In the lab, K2W2O7 (P21/c) shows a volume of 14.36 Å³/atom (diffraction). We ran r2SCAN meta-GGA on K2W2O7 in P2_1/c and found that its atomic volume is 14.6 Å^3/atom. We ran Boltzmann equation in the hybrid HSE06 on MgSn(BO3)2 in R-3 (temperature: 300, grain: 1000) and found that its mean phonon thermal conductivity at 300 K from Boltzmann transport with the HSE06 hybrid functional is 14.19 W m-1 K-1, its lattice thermal conductivity along the least conductive direction at 300 K (BTE, HSE06) is 10.73 W m-1 K-1, its κ_L,max/κ_L,min at 300 K (HSE06, BTE) is 1.48, its mean relative phonon linewidth at 300 K (BTE, HSE06) is 0.86 %, its proportion of lattice thermal conductivity due to interband phonon tunnelling at 300 K (Boltzmann transport, HSE06) is 1.81 % and its orientationally averaged lattice thermal conductivity κ_lat with grain-boundary scattering (d = 1000 nm, T = 300 K, HSE06-BTE) is 12.70 W m-1 K-1. We ran HSE06 hybrid DFT on BaAu2SiS4 in I222 and found that its calculated electronic band gap is 1.68 eV. We ran HSE06 hybrid DFT on Sr2CaO3 in Fddd and found that its calculated electronic band gap is 4.89 eV. When CaCuV2O7 in P2/c is calculated with r²SCAN+U, the calculated density is 3.48 g/cm³ and the ΔE vs. competing phases is 4 meV atom⁻¹. When a (112) slab of Ta4NiAl in P4/mcc (nonmagnetic calculation) is calculated with r2SCAN meta-GGA, the workfunction is 4.32 eV. When Hg2SeS in P-4m2 is calculated with r²SCAN+rVV10, the calculated density is 7.80 g/cm³, the ΔE vs. competing phases is 38 meV atom⁻¹, the atomization energy per atom is 2.01 eV per atom and the total density of states (TDOS) at E_F is 0.01 per eV per atom. We ran phonons alone in r²SCAN, at 300 K on Sr3Mg7Ga4 in Immm and found that its electron MFP at 300 K from r²SCAN is 5.9 nm. When C40 TaSi2 is calculated with derived from Eliashberg theory (on r²SCAN's linear response, with PBEsol's spin-orbit correction), the superconducting thermodynamic critical field B_c at T = 0 K is 4 mT. When Ni2MnIrO8 in Cmmm (double counting: following, kelvin: 600, wavelength: 248) is calculated with r²SCAN+DMFT at 600 K with no U on the anions, the E_g from paramagnetic DMFT optics is 0.0 eV, the reflectivity at 248 nm (DMFT) is 27 %, the DMFT-calculated linear absorption coefficient for 248 nm light is 69.9 per μm, the DMFT-calculated solar-weighted absorptance of the optically smooth metal is 53 % and the daylight transmittance of a 10 nm film of the metal from dynamical mean-field theory is 36 %. We ran r²SCAN+U on Ca3Fe2Hf2SiO12 in I4_1/acd and found that its calculated electronic band gap is 3.27 eV. When Sr2PdHg in Fm-3m is calculated with r²SCAN+rVV10, the atomic volume is 27.6 Å^3/atom.